First-principles data

HSE06 predicts that VHfSe4 (space group Cmmm) (uniaxial [100] strain of +2%) has a computed band gap of 0.00 eV. LDA predicts that a two-dimensional structure of BiSbTe3 has an ionization potential of 5.47 eV. r²SCAN predicts that CdPbSeTe (space group R3m) (uniaxial [0001] strain of -1.6%) has a volume of 28.5 Å³ per atom. MACE-MPA-0 (machine-learned potential) predicts that Mg5S3Se2 (space group R3m) has a volume of 24.8 Å³ per atom. When Zn2Zr (Fd-3m) at ambient pressure is measured, the volume is 16.86 Å³/atom (diffraction). optB88-vdW predicts that C15 Zn2Zr (pressure: 2.5 GPa) has a volume of 16.1 Å³ per atom. GGA-PBEsol predicts that Bi4TeSe3 (space group R-3m) has an energy of formation of -0.17 eV per atom. GGA-PBE gives FeBC (space group P63mc) (+1% biaxial strain in the (11-20) plane) a strain normal to the (11-20) plane of -0.266 %. MACE-MPA-0 (machine-learned potential) gives Cu3Cd2MgO6 (space group P3m1) a volume of 13.1 Å³ per atom. Experimentally, Ag (Fm-3m) has a bulk modulus of 100 GPa (approximate value). PET-OMAD-S (machine-learned potential) predicts that hcp silver (space group P63/mmc) (starting from hexagonal close packing) has a bulk modulus of 115 GPa. GGA-PBEsol predicts that TaO2H (space group P4/mmm) (remark: doubtful) has a hole mass (harmonic mean over directions) of 1.732 m_e. vdW-DF2 gives WNb2C3 (space group P-3m1) (+2% biaxial strain in the (0001) plane, other dimensions held) a density of states within about 0.2 eV of the Fermi level of 0.443 states/eV per atom. r²SCAN predicts that phosphorus pentaselenide (space group Fdd2) has an energy of formation of 0.06 eV per atom.